Simulation summary

Within DFT (r2SCAN), In3Ga2AlAs6 (P3m1) is found to have a single-crystal elastic constant C13 of 31.03 GPa, a single-crystal elastic constant C33 of 139.3 GPa, a single-crystal elastic constant C44 of 28.08 GPa, a Voigt-Reuss-Hill Poisson ratio ν_VRH of 0.270, an empirically predicted hardness H_V of 5.236 GPa and a longitudinal wave velocity of the polycrystalline aggregate of 4.603 km s⁻¹. zincblende gallium(III) antimonide ((110) biaxial strain, ε = +0.75%) was studied in DFT (PBE), where its density equals 5.243 g/cc, its mean nearest-neighbour (NN) spacing equals 2.696 Å, its d_min(Ga–first shell) equals 2.696 Å, its longest Ga–X distance (X = first-shell neighbor) equals 2.705 Å and its strain perpendicular to the (110) plane equals -0.419 %. Experiment gives unstrained GaSb (F-43m) a density of 5.6137 g/cm³ (single crystal, 298 K). Within DFT (PBE), CoSi (Fm-3m) is found to have a density of 5.707 g/cc, a mean nearest-neighbour (NN) spacing of 2.331 Å, an a-axis lattice constant of 4.661 Å and a minimum pair distance r_min around Co sites of 2.331 Å. Experiment gives CoSi (P213) a density of 6.58 g/cm³. monoclinic Cd7HgS8 (Cm, #8) was studied in HSE06@PBE, where its theoretical minimum direct band gap equals 1.885 eV. Within PBE+D3(BJ), trigonal ZrSe2 (zirconium(IV) selenide) (P-3m1, #164) is found to have a K_0 of 36 GPa. cubic NbNiSi (F-43m, #216) (under an applied pressure of 4.5 GPa) was studied in WC, where its theoretical energy band gap equals 0.00 eV. Within GW (G₀W₀@PBE), bulk Janus 3R-MoSSe is found to have a theoretical energy band gap of 0.97 eV. In experiments on MoSSe (P3m1), the band gap is 1.96 eV (film, 1 layer, 13 K, scanning tunnelling spectroscopy). monoclinic Ga3AlP3As (Cm, #8) was studied in WC (remark: doubtful), where its conduction-band effective mass equals 0.39 m0.